Calculated properties

Within Stillinger-Weber (force field), a 2D sheet of WSe₂ (biaxial in-plane strain ε = +2%) (remark: without LO-TO splitting) is found to have a highest zone-center phonon frequency of 364 cm-1.
Within PBE, Ti₃NiSi₄ in Pm is found to have a density of states within about 0.2 eV of the Fermi level of 0.482 states/eV per atom.
Measurements on GaAlO3 (alloy, R-3c) find a band gap of 6.45 eV (film, XPS energy-loss onset). Within revPBE, GaAlO₃ in R32 (using the InAlO₃ cell parameters) is found to have a calculated band gap of 2.8 eV.
Within PET-MAD-S 1.6 (machine-learned potential), NbMo₃C₂N₂ in P3m1 is found to have a bulk modulus of 265 GPa.
Hf₄CN₃ in Pm3̄m (+1% biaxial strain parallel to (001), zero out-of-plane strain) was studied in r²SCAN, where its mean distance to the nearest neighbour equals 2.271 Å, its shortest distance from N to its first shell of neighbours equals 2.271 Å and its longest distance from N to its first shell of neighbours equals 2.294 Å.
LiAl₇ in P6̄m2 was studied in MACE-MPA-0 (machine-learned potential) (remark: without LO-TO splitting), where its highest zone-center phonon frequency equals 337 cm-1.
Within PBE+D3(BJ), rutile-type TeO₂ (remark: doubtful: it includes the strain energy of another functional's geometry) is found to have an energy relative to the P212121 structure of 216.6 meV/atom.
Cd₆SeS₂Te₃ in P31m was studied in PBE, where its calculated smallest direct gap equals 0.161 eV.
Ru₂PtNi in P3m1 (-1.5% biaxial strain parallel to (0001), zero out-of-plane strain) was studied in r²SCAN, where its mean Fermi velocity equals 3.426 10⁵ m/s, its energy relative to the unstrained cell equals 13.51 meV/atom and its mean in-plane stress, positive in tension equals -10.93 GPa.
Experimentally, unstrained MnTe (P63/mmc) has a band gap of 1.3 eV (approximate). Within RPBE, MnTe in Fm3̄m (+1.5% biaxial strain parallel to (111), zero out-of-plane strain) (remark: not the ground state) is found to have a calculated band gap of 0.0 eV.
Within HSE06, InGa₂As₃ in P3m1 is found to have a calculated smallest direct gap of 0.717 eV.
Within PBEsol, CoCuGe₂ in Pmn2₁ is found to have a volume of 13 Å³/atom.
PbZrO3 in Amm2 was studied in mBJ, where its calculated band gap equals 3.7 eV.
ordered Ge₀.₅Sn₀.₅S₀.₅Te₀.₅ in P4/mmm (at 3 GPa) was studied in r²SCAN, where its lattice constant a equals 4.077 Å, its lattice constant c equals 5.929 Å, its density equals 5.912 g/cm³, its mean distance to the nearest neighbour equals 2.883 Å, its shortest distance from Te to its first shell of neighbours equals 2.883 Å and its longest distance from Te to its first shell of neighbours equals 2.965 Å.
Within LDA, AgHgSbS₃ in Cc is found to have a calculated band gap of 0.7 eV.
WMoIrPt in Pmm2 (-2% uniaxial strain along [001]) was studied in r²SCAN, where its longest distance from Mo to its first shell of neighbours equals 2.770 Å and its mean transverse strain equals 0.477 %.
Cu₂PbGeS₄ in I4̄ (under biaxial strain of -2.4% in the (001) plane) was studied in PBEsol, where its lowest optical phonon at the zone centre (negative if imaginary) equals 26.20 cm⁻¹.
ordered Sn₀.₇₅Ge₀.₂₅Se₂ in P2/m was studied in PBE+D3(BJ), where its shortest distance from Ge to its first shell of neighbours equals 2.599 Å and its longest distance from Ge to its first shell of neighbours equals 2.631 Å.
Within PET-MAD-S 1.6 (machine-learned potential), Tl₃SbTe₃ in R3m is found to have a volume of 37 Å³/atom.
Within PBEsol, ordered Hf₀.₃₇₅Ti₀.₆₂₅N in P2/m (under biaxial strain of +1% in the (001) plane) is found to have a density of states within about 0.4 eV of the Fermi level of 0.389 states/eV per atom, an energy relative to the unstrained cell of 3.076 meV/atom and a mean in-plane stress, positive in tension of 4.997 GPa.
Nb2Co3Ga in P63/mmc was studied in PBE, where its formation energy equals -0.2 eV/atom.
Ga₄PNSb₂ in I4̄ was studied in PET-OMat-S (machine-learned potential), where its shear modulus (Hill average) equals 45.87 GPa, its Young's modulus (Hill average) equals 112.8 GPa, its elastic constant C11 equals 118.3 GPa, its elastic constant C12 equals 43.36 GPa, its elastic constant C13 equals 49.96 GPa and its elastic constant C33 equals 104.2 GPa.
ScNbSn₄ in F222 (under biaxial strain of +3% in the (010) plane) was studied in PBEsol, where its lattice constant a equals 5.700 Å, its lattice constant b equals 9.310 Å, its lattice constant c equals 10.06 Å, its density equals 7.619 g/cm³, its mean distance to the nearest neighbour equals 2.984 Å and its shortest distance from Sc to its first shell of neighbours equals 2.980 Å.
Within SevenNet-l3i5 (machine-learned potential), Zn₆MnO₈ in Fm3̄m is found to have a volume of 11 Å³/atom.
Within AM05, ZrN in P6₃/mmc is found to have a density of states within about 0.2 eV of the Fermi level of 0.375 states/eV per atom.
Experiment gives PbTiO3 (macedonite, P4mm) a formation enthalpy of -1198.7 kJ/mol (298.15 K). Within r²SCAN, PbTiO₃ in Amm2 (remark: doubtful: it includes the strain energy of another functional's geometry) is found to have a formation energy of -2.6 eV/atom.
BiSb3SeTe5 in R3m (-1.5% uniaxial strain along [1-100]) was studied in PBE+D3(BJ), where its lattice constant a equals 4.218 Å, its lattice constant c equals 59.56 Å, its density equals 6.945 g/cm³, its mean distance to the nearest neighbour equals 2.998 Å, its shortest distance from Sb to its first shell of neighbours equals 2.828 Å and its longest distance from Sb to its first shell of neighbours equals 3.165 Å.
YGe₂InTe₅ in P3m1 (under biaxial strain of -2% in the (0001) plane) was studied in optB88-vdW, where its volume equals 30 Å³/atom.
Ag2H2PCl in Pm (-1% biaxial strain in the (100) plane) was studied in PBE+D3(BJ), where its volume equals 17 Å³/atom.
simple cubic As was studied in LDA (remark: doubtful), where its density of states within about 0.2 eV of the Fermi level equals 0.396 states/eV per atom.
GaAlBN3 in P3m1 (at 9 GPa) was studied in r²SCAN, where its change in volume equals -3.570 %.
Within PBEsol, CrPt₂CoO₄ in P1̄ (under biaxial strain of +2.4% in the (010) plane) is found to have a calculated band gap of 0.0 eV.